Simulation summary

Compound & Symmetry & System & experimental value & Functional & Result \\
\hline
As4BeCdSi2 & I-4 & uniaxial strain ε = -2.25% along [001] & - & DFT-r2SCAN & calculated smallest direct gap 1.522 eV \\
GaO3Pb & P-31m & - & - & DFT (LDA) & calculated smallest direct gap 0.507 eV \\
K2PbSTe & P2_1/m & +2.4% [100]/[010] shear strain & - & HISS+SOC & calculated smallest direct gap 1.770 eV \\
Cl4Cs2RbTl & I4/mmm & - & - & DFT-PBEsol & calculated smallest direct gap 3.865 eV \\
ordered Sc0.375In0.375Ga0.25N & P2/m & (010)-plane biaxial strain: +1.2% & - & DFT-HSE06 & calculated smallest direct gap 2.437 eV \\
monoclinic Ga2O3 & - & (010)-plane biaxial strain: +1.5% & unstrained Ga2O3 (β, C2/m): smallest direct gap = 4.9 eV (ARPES) & DFT-HSE06 & calculated smallest direct gap 4.022 eV; E(ε) − E(0) 5.454 meV atom⁻¹; avg. in-plane stress (+ = tension) 5.438 GPa \\
TaNO & I41md & - & TaNO (C2/m): smallest direct gap = 2.59 eV (powder, optical) & optB88-vdW & calculated smallest direct gap 1.911 eV \\
BiLuO3 & R-3 & external pressure of 2 GPa & - & WC & calculated smallest direct gap 2.495 eV \\